Computed values

formula; symmetry; method; volume [Å³ per atom]; measured
YPd₅Tl₂; I4/mmm; r2SCAN; 20.5; -
LiCu₂Cd₄Ga₃S₁₀; C2; r2SCAN; 21.4; -
Pb₂Y₂O₇; Fd3̄m; r2SCAN; 13.8; -
NaSbS₂; P1; r2SCAN; 24.8; NaSbS2 (P-1): volume 23.95 Å³/atom (diffraction)
Ag; Cmmm; r²SCAN+rVV10; 18.3; Ag (Fm-3m): volume 17.06 Å³/atom (diffraction)
LiSc₂(SH)S₃; Pm; r2SCAN; 19.7; -
LiSr₂Zn₂As₃; P6₃/mmc; r²SCAN+rVV10; 22.5; -
NaTiSi2O6; C2/c; r2SCAN; 11.0; volume 10.93 Å³/atom (240 K, diffraction)
ε-FeSi; P2₁3; r2SCAN; 11.0; -
Zr₃Ti₆SbO₂₀; P1; r2SCAN; 10.9; -
Zr₁₉Te₂₀; P6₃/mmc; r2SCAN; 24.8; -
NaPd₇O₁₂; Im3̄; r2SCAN; 10.8; -
Cs8Mg3Cd9Te4S12; Pc; r²SCAN+rVV10; 31.0; -
Cu₃AsO₄; I4̄2m; HSE06+D3; 11.8; -
NbNiAl; F4̄3m; r2SCAN; 15.8; -
Cs₂Ni₃Se₄; Ibam; r2SCAN; 26.1; -
NaAlO₂; Cm; r2SCAN; 12.3; -
Cd₂Re₂O₇; Fd3̄m; r²SCAN+rVV10; 12.1; volume 12.13 Å³/atom (diffraction)
Ca₂Hg₅Cd₅O₁₀(OH)₂Cl₂; R3m; HSE06+D3; 16.0; -
Ge₃I₄Br₂; Fdd2; r²SCAN+rVV10; 34.1; -
Cs₃K₃Mg₅F₁₆; I4mm; r²SCAN+rVV10; 14.2; -
HgIn2S4; Fd-3m; r2SCAN; 23.4; volume 22.57 Å³/atom (diffraction)
CoAlO₃; P2₁/c; r2SCAN; 8.5; -
Rb₃SiH₃S₂; I4cm; HSE06; 26.1; -
CoAl2Te4; P-3m1; r²SCAN+rVV10; 28.1; -
Rb₂Nb₇O₁₈; P3̄m1; r2SCAN; 15.4; -
NiNbO₄; P1̄; r2SCAN; 10.4; -
Hf₂GeO₆; C2/c; r2SCAN; 10.8; -
Ba₂LaReO₆; P2₁; r2SCAN; 16.1; -
TlRu₂O₆; Fd3̄m; r2SCAN; 14.0; -
MgIn₂S₄; Pnma; r²SCAN+rVV10; 22.2; MgIn2S4 (Fd-3m): volume 21.80 Å³/atom (diffraction)
SmCu(CN₂)₂; Pbcn; r2SCAN; 15.1; -